Computed values

Calculations on Ba₃SrRhO₆ (space group R3̄c) with r²SCAN yield a mean on site force constant (Ba) of 97 N/m, a mean on site force constant (Sr) of 157 N/m, a mean on site force constant (Rh) of 445 N/m and a mean on site force constant (O) of 119 N/m. Calculations on InP₂S₆ (space group R3) (at 600 K) with r2SCAN+rVV10 yield a frequency below which heat is carried (50%) of 34 cm-1 and a frequency below which heat is carried (90%) of 64 cm-1. With r2SCAN+rVV10 and r2SCAN, we obtain for SnP₂Se₃S₃ (space group R3) a largest shear thickness coupling k2 of 0.5 %, a largest clamped film e31f of 0.16 C/m² and a largest harvesting figure of 0.23 GPa. Calculations on ScZn₂ (space group P6₃/mmc) with r²SCAN yield a phonon energy below which half of the resistivity at 77 K lies of 16 meV. With r2SCAN + spin-orbit coupling, we obtain for Ag₂CdSnTe₂Se₂ (space group Fmm2) (remark: The undoped crystal's own electrons and holes change the coefficient by 10 μV/K or more up to 10¹⁹ per cm³ at 300 K, up to 10²⁰ at 600 K and up to 10²⁰ at 900 K, and the second set's often at heavier doping and lower temperature too. Those values, of which some even have their sign reversed, hang on the gap, and on giving electrons and holes the same relaxation time. r2SCAN usually makes a gap too narrow. HSE06 gives these bands a gap of 0.35 eV) a undoped conductivity over relaxation time (c, 300 K) of 0.33 ×10¹⁸ per Ω m s, a undoped conductivity over relaxation time (c, 600 K) of 1.2 ×10¹⁸ per Ω m s and a undoped conductivity over relaxation time (c, 900 K) of 2.6 ×10¹⁸ per Ω m s. With r²SCAN, we obtain for alpha-KYW₂O₈ (at 300 K) a frequency below which heat is carried (50%) of 55 cm-1 and a frequency below which heat is carried (90%) of 306 cm-1. Calculations on rhombohedral double perovskite Ba₂BiTaO₆ with r²SCAN yield a theoretical least direct gap with spin-orbit coupling of 2.35 eV. Experiment gives Ba2BiTaO6 (R-3) a band gap of 3.2 eV (film, 40 nm, optical absorption). With r2SCAN + spin-orbit coupling, we obtain for n-type carriers in NaLi₃(NH₂)₄ (space group I4̄) a Seebeck coefficient at 300 K (doping 1e+18 per cm³) of -417 μV/K, a Seebeck coefficient at 300 K (doping 1e+19 per cm³) of -225 μV/K and a Seebeck coefficient at 300 K (doping 1e+20 per cm³) of -76 μV/K. With r2SCAN+U and HSE06, we obtain for Ba₄Mn₃O₇(BO₃) (space group Amm2) a highest polar longitudinal frequency of 1323 cm-1. Calculations on LaSe2 (space group P21/c) with r2SCAN+rVV10 yield a rms displacement at 298 K (La, a) of 0.091 Å, a rms displacement at 298 K (La, b) of 0.084 Å, a rms displacement at 298 K (La, c) of 0.085 Å, a rms displacement at 298 K (Se, a) of 0.089 Å, a rms displacement at 298 K (Se, b) of 0.098 Å and a rms displacement at 298 K (Se, c) of 0.094 Å. With r2SCAN+U, we obtain for clinopyroxene NaMnGe₂O₆ a theoretical band gap of 1.18 eV. Calculations on Li₄NH (space group I4₁/a) with r²SCAN yield a vibrational free energy (50 K) of 88 meV/atom, a vibrational free energy (100 K) of 87 meV/atom, a vibrational free energy (200 K) of 83 meV/atom, a vibrational free energy (298 K) of 72 meV/atom, a vibrational free energy (600 K) of 9 meV/atom and a vibrational free energy (1000 K) of -127 meV/atom.